First-principles data

crystal, space group, experiment, method, volume per atom [Å3/atom]
ThTe, P-6m2, ThTe (Pm-3m): volume = 27.96 Å³/atom (diffraction), r²SCAN+rVV10, 31.5
La3Ni4As4O2, I4/mmm, -, r2SCAN, 17.4
Ca3IrPt2Cd3, P-62m, -, r2SCAN, 21.8
Ba5Te4I6, P4/n, -, r²SCAN+rVV10, 39.8
BeTiF6, Fm-3m, -, r2SCAN, 11.7
LiP5, Amm2, LiP5 (Pna21): volume = 18.74 Å³/atom (diffraction), r2SCAN, 23.2
NaIn(SeO3)2, Pnma, "volume = 14.25 Å³/atom (200 K, diffraction)", r2SCAN, 14.5
RbSbTe2, R-3m, -, r2SCAN, 37.8
NaZn2ReN4, P-1, -, r2SCAN, 13.1
LuCuSb2, P4/nmm, -, r2SCAN, 22.0
LaRh3Be2, P6/mmm, -, r2SCAN, 14.7
TlMoO3, Pm-3m, -, r2SCAN, 12.6
BiBr3, P21/c, volume = 33.01 Å³/atom (diffraction), HSE06+D3, 30.0
Al2B, P-3m1, -, r2SCAN, 12.6
eitelite Na2Mg(CO3)2, -, volume = 10.54 Å³/atom (diffraction), r2SCAN, 10.4
Y3CuO6, P-1, -, r²SCAN+rVV10, 12.7